First-principles data

GGA-PBEsol gives rock-salt TiC (Fm-3m) a V/N of 9.9 A^3/atom. In the lab, it shows a volume of 10.13 Å³/atom (diffraction).